First-principles data

At the r²SCAN level, hexagonal B24 K1 Li6 Ti8 (P6/mmm, #191) shows a shear modulus of elasticity of 75 GPa and a tensile modulus of 175 GPa. At the r²SCAN level, tetragonal C2 Pb1 Si1 (P-4m2, #115) shows a ΔH<sub>f</sub> of 0.73 eV atom⁻¹. At the r²SCAN level, Hf8N5 (P-4m2) shows a ΔH<sub>f</sub> of -1.48 eV atom⁻¹. At the r²SCAN level, Cr2AuB2 (I-4m2) shows a ΔH<sub>f</sub> of -0.25 eV atom⁻¹. According to r2SCAN+rVV10, rhombohedral Al6 Cs4 F24 Mg1 (R-3m, #166) (remark: with most of the surface rearranged) has a weighted surface energy of the Wulff shape of 0.42 J m⁻², a fraction of the Wulff shape covered by the predominant {hkl} family of 53 %, a Wulff shape flatness of 2.14, a Wulff shape elongation of 1, a Wadell sphericity of the Wulff polyhedron of 0.84 and a formation energy of a 5 nm nanoparticle of -3.698 eV atom⁻¹. At the r²SCAN level, tetragonal Mn4 N5 Ti1 (I4/m, #87) shows a ΔH<sub>f</sub> of -0.84 eV atom⁻¹. According to HSEsol, trigonal O6 Pb1 Ti2 (P-31m, #162) has a calculated energy band gap of 2.62 eV. According to r2SCAN+rVV10, orthorhombic Mg1 Se3 Sn1 (Fddd, #70) has a magnetization M of 0.00 μB per atom. According to r²SCAN, orthorhombic Ag12 O16 P3 Ru1 (F222, #22) has a magnetization M of 0.09 μB per atom. According to r2SCAN+rVV10, InAl2As3 (Cmc21) has a D<sub>calc</sub> of 4.48 g/cm³, an energy relative to competing phases of 5 meV/atom and a cohesive energy of 3.74 eV atom⁻¹. According to the study of a defect (r2SCAN+rVV10, against HSE06's band edges), As incorporated on the Se sublattice in tetragonal Cs1 H2 Se2 Tl1 (I4/m, #87) has a defect formation energy at mid-gap under the most favorable growth conditions of 1.39 eV. At the r2SCAN+U (on a learned potential's structures, which DFT didn't relax again where its forces were small, with any size correction from that potential's own relaxations) level, Ac2Ti2O7 (Fd-3m) (ion: O, by: vacancy, directions: 3) (remark: here with no correction for the supercell's size) shows an oxygen vacancy migration energy for three-dimensional diffusion of 0.21 eV. At the G0W0 from r2SCAN level, NaBC (P-6m2) shows a calculated minimum direct band gap (G0W0+SOC) of 1.29 eV and a calculated E<sub>g</sub>,dir − E<sub>g</sub> (G0W0+SOC) of 0.00 eV. According to r²SCAN, tetragonal As4 Au1 O32 Pr7 V4 (I-42m, #121) has a D<sub>calc</sub> of 5.31 g/cm³ and an energy relative to competing phases of 48 meV/atom. At the r2SCAN+rVV10 level, trigonal As1 K1 La2 Se2 (P-3m1, #164) shows a magnetization M of 0.00 μB per atom. At the r²SCAN level, the hexagonal Al5 Fe2 (10-11) surface (P6<sub>3</sub>/mmc, #194) shows a surface energy per unit area of 1.65 J m⁻². According to r²SCAN, monoclinic Cu1 Li1 S3 Sn1 (Cc, #9) has a compression modulus of 49 GPa. According to r²SCAN, ScNiSi (Pnma) has a shear modulus of elasticity of 79 GPa and a tensile modulus of 200 GPa. According to r2SCAN+U, Fe2Cr3O12 (P-1) has a compression modulus of 57 GPa. At the r²SCAN level, Sc4Zr5W2C8 (C2/m) shows a ΔH<sub>f</sub> of -0.67 eV atom⁻¹. At the r²SCAN level, orthorhombic Mg19 O20 Ti1 (Cmmm, #65) shows a ΔH<sub>f</sub> of -2.93 eV atom⁻¹. According to r²SCAN, NdThB2CN3 (R32) has a ΔH<sub>f</sub> of -1.22 eV atom⁻¹. At the r2SCAN+rVV10 level, BaScSi (P4/nmm) shows a site magnetic moment (max.) of 0.30 Bohr magnetons, a saturation magnetic polarisation J<sub>s</sub> of 0.10 T, an absolute DOS spin polarization at E<sub>F</sub> of 14 % and an energy gain of the FM state over the most stable alternative spin configuration of 15 meV per magnetic atom. According to HSE, Ac3AsSe3 (R3c) has a calculated lowest direct bandgap of 1.78 eV and a calculated electronic band gap E<sub>g</sub> with SOC included of 1.64 eV. According to r2SCAN+U+rVV10, Cu9O8(O2) (P-1) has a shear modulus of elasticity of 42 GPa and a tensile modulus of 113 GPa. At the r²SCAN level, monoclinic Ge10 Si9 W10 (C2/m, #12) (nonmagnetic calculation) shows a D<sub>calc</sub> of 10.72 g/cm³, a cohesive energy of 5.61 eV atom⁻¹ and a N(E<sub>F</sub>) of 0.136 per eV per atom. According to r²SCAN, the distorted rutile molybdenum dioxide (010) surface (remark: on (010), nearest to Mo and O) has a r2SCAN activation energy for H<sub>2</sub> dissociation from the gas phase of 0.46 eV, a dissociation barrier of adsorbed H<sub>2</sub> (r2SCAN) of 0.75 eV, an E<sub>TS</sub> for H<sub>2</sub> dissociation in r2SCAN of 0.46 eV and an adsorption energy ΔE<sub>ads</sub> of H<sub>2</sub> dissociated into neighboring fragments, calculated with r2SCAN of -0.06 eV. At the r²SCAN level, cubic Mn1 Ni2 Zn1 (Fm-3m, #225) shows a D<sub>calc</sub> of 8.30 g/cm³, an energy relative to competing phases of -7 meV/atom, a cohesive energy of 3.78 eV atom⁻¹ and a N(E<sub>F</sub>) of 0.25 per eV per atom. According to r²SCAN, the tetragonal ordered Sr<sub>0.5</sub>Ca<sub>0.5</sub>O (110) surface (P4/mmm, #123) has a surface energy per unit area of 0.61 J m⁻². According to r2SCAN+rVV10, rhombohedral ordered In<sub>0.5</sub>Al<sub>0.5</sub>Br<sub>3</sub> (R3, #146) has a magnetization M of 0.00 μB per atom. At the r²SCAN level, α-quartz silicon dioxide shows a volume of 12.7 Å^3/atom. Measurements on SiO2 (P3121) find a volume of 12.55 Å³/atom (diffraction). At the r2SCAN+rVV10 level, rhombohedral Ca2 Sn1 Sr1 Te4 (R-3m, #166) shows a shear modulus of elasticity of 26 GPa and a tensile modulus of 65 GPa.